Ga2Al2AsP3 (Fmm2, no. 42); MS2; theoretical largest E_g near the Fermi energy: 1.722 eV; theoretical HOMO-LUMO gap: 1.722 eV
In2GaAl3N6 (P3m1, no. 156); r2SCAN; theoretical largest E_g near the Fermi energy: 1.348 eV; theoretical HOMO-LUMO gap: 1.348 eV
AlBNP (P3m1, no. 156), V_N⁰, 36-atom supercell, -1% in-plane biaxial strain, (0001)-oriented in the ordered crystal's frame; HSE03 (remark: doubtful); theoretical largest E_g near the Fermi energy: 0.701 eV; cell spin magnetic moment: 0.250 Bohr magnetons; highest spin magnetic moment among all atomic sites: 0.046 Bohr magnetons
MgCd2ZnS4 (P3m1), neutral Zn vacancy, 32-atom cell; PBEsol (remark: doubtful: the moment doesn't fit the electron count, so bands are partly filled on this k-mesh); theoretical largest E_g near the Fermi energy: 1.483 eV; theoretical HOMO-LUMO gap: 0.000 eV
Zn4SSeTe2 (P-42m, no. 111), S_i⁰, supercell size: 32 atoms; HSE06@PBE; theoretical largest E_g near the Fermi energy: 2.166 eV; theoretical HOMO-LUMO gap: 2.166 eV
AlGaO3 (R3c, no. 161), Al_Ga⁰, supercell size: 40 atoms; r2SCAN+D4; theoretical largest E_g near the Fermi energy: 5.017 eV; theoretical HOMO-LUMO gap: 5.017 eV [measured: AlGaO3 (alloy, R-3c): band gap = 6.45 eV (film, XPS energy-loss onset)]
Ga2Al3AsSb4 (Cm, no. 8); PBE; theoretical largest E_g near the Fermi energy: 0.279 eV; theoretical HOMO-LUMO gap: 0.279 eV
Cd6S5Se (Cm, no. 8); PBEsol; theoretical largest E_g near the Fermi energy: 0.917 eV; theoretical HOMO-LUMO gap: 0.917 eV